Computed values

WC run on Cd₂Zn₃S₄Se (R3m, no. 160), at 0.5 GPa finished: hole mass (harmonic mean over directions) = 0.322 m_e
r²SCAN run on Fe₃Sn intermetallic (Fm3̄m, no. 225) finished: lowest optical phonon at the zone centre (negative if imaginary) = 174.5 cm⁻¹
PBE+D3(BJ) run on gallium sulfide GaS (P6₃/mmc, no. 194) finished: volume = 17.8 Å³/atom
GGA-PBE run on AgInBi₂ intermetallic (Immm, no. 71) finished: density = 9.290 g/cm³, mean distance to the nearest neighbour = 3.017 Å, lattice constant a = 3.622 Å, lattice constant b = 4.602 Å, lattice constant c = 13.74 Å, mean distance from the Bi site to its 12 nearest neighbours = 3.607 Å
GGA-PBEsol run on orthorhombic BaCl₂ (Pnma, no. 62), +0.75% biaxial strain in the (100) plane finished: lattice constant a = 7.724 Å, lattice constant b = 4.721 Å, lattice constant c = 9.430 Å, density = 4.022 g/cm³, mean distance to the nearest neighbour = 3.101 Å, shortest distance from Ba to its first shell of neighbours = 3.058 Å [lab value: BaCl2 (Pnma): a = 7.878, b = 4.731, c = 9.415 Å (diffraction, on the paper's own axes); unstrained BaCl2 (Pnma): density 3.856 g/cm³ (297 K)]
r²SCAN run on 1T-PtSe2 (P-3m1), at 1 GPa finished: density of states within about 0.2 eV of the Fermi level = 0.195 states/eV per atom
GGA-PBEsol run on indium scandium oxide InSc₃O₆ (Pm, no. 6) finished: electron effective mass = 0.51 m_e
SCAN run on B₅P₂As₂Sb (I4̄m2, no. 119) finished: theoretical smallest direct gap = 0.545 eV